First-principles data

| compound | symmetry | system | functional | remark | result | experiment |
|---|---|---|---|---|---|---|
| ZnNi2O4 spinel | - | FM state | GGA-PBEsol | - | V/N 9.7 A^3/atom | - |
| ZrSiC2 | P63mc | - | r²SCAN | - | elastic modulus C13 121.0 GPa; elastic modulus C33 266.1 GPa; elastic modulus C44 23.17 GPa | - |
| lithiophilite (lithium manganese phosphate) | - | [001] axis strained uniaxially by +1.5% | GGA-PBEsol | not the ground state | V/N 10.7 A^3/atom | unstrained LiMnPO4 (Pnma): volume 10.81 Å³/atom (diffraction) |
| hcp palladium | P63/mmc | - | GGA-PBEsol | - | N(E) within ~0.2 eV of E_F 2.347 states/eV per atom; mean Fermi velocity ⟨v_F⟩ 2.501 10⁵ m/s | - |